DFT results

GaIn3P4 (space group No. 24), P_{In}^{0} center (site 2 of 3), supercell size: 32 atoms, reference: pure elements by DFT-PBEsol → energy of formation 2.22 eV
Pd3Sc2Mg (space group No. 123) by DFT-PBEsol → electronic density of states near the Fermi level (within about 0.4 eV) 0.534 states/eV per atom
Y3Ag2Si4 (space group C2/m), neutral Ag vacancy, 27-atom cell by DFT-PBEsol → electronic density of states near the Fermi level (within about 0.4 eV) 0.400 states/eV per atom
Al2Zr3O (space group No. 213), Cl_{O} center, 1/4 substitution by WC (remark: doubtful: it includes the strain energy of another functional's geometry) → energy of substitution 3.94 eV
CuEuOSe (100) surface (space group No. 129), slab thickness = 3.9 Å by DFT-PBEsol → specific surface energy 0.63 J/m2
GaIn4Te3Se2 (space group No. 12) by DFT-PBEsol → electronic density of states near the Fermi level (within about 0.4 eV) 0.441 states/eV per atom
FeLiCs2Cl6 (110) surface (space group No. 225), slab thickness = 7.1 Å by r²SCAN+rVV10 (remark: not the ground state) → E_vac − E_VBM 6.89 eV
Sn2Pb3SSe4 (100) surface (space group No. 139), slab thickness = 6.4 Å by optPBE-vdW (remark: doubtful) → electron work function 4.21 eV
altaite (PbTe), Nb_{Pb} center, 1/16 substitution by DFT-r2SCAN → calculated widest DOS gap near the Fermi level EF 0.597 eV, calculated energy separation between the highest filled and lowest empty states 0.210 eV; vs observed: undoped PbTe (Fm-3m): band gap = 0.3 eV (approximate)
Cu3Ag2Co3 (space group No. 156) by DFT-r2SCAN → enthalpy of formation 0.20 eV atom⁻¹
Cu5Au (10-10) surface (space group No. 189), slab thickness = 11.7 Å by DFT-HSE06 (remark: doubtful: it includes the strain energy of another functional's geometry) → specific surface energy 1.36 J/m2
Sn2Zn2GeO8 (100) surface (space group No. 12), slab thickness = 5.2 Å by AM05 → E_vac − E_VBM 6.86 eV
InHf6N (space group No. 148), In_{Hf}^{0} center, supercell size: 32 atoms, reference: pure elements by PET-OMat-S (machine-learned potential) → energy of formation 0.81 eV
Bi2LaSb2 (110) surface (space group No. 63), slab thickness = 8.8 Å by DFT-PBEsol → mean NN distance 3.099 Å, separation of the film's two opposite outermost atomic planes 8.231 Å, smallest interatomic separation 3.008 Å
A-La2O3 by HISS → cell volume per atom 16.3 Å3/atom; vs observed: La2O3 (Ia-3): volume = 18.62 Å³/atom (diffraction)
RaI4 (space group No. 2), S_{I} center (site 2 of 4), 1/24 substitution by DFT-PBEsol → total spin moment ms of the cell 0.998 μB, max. atomic spin moment ms 0.268 μB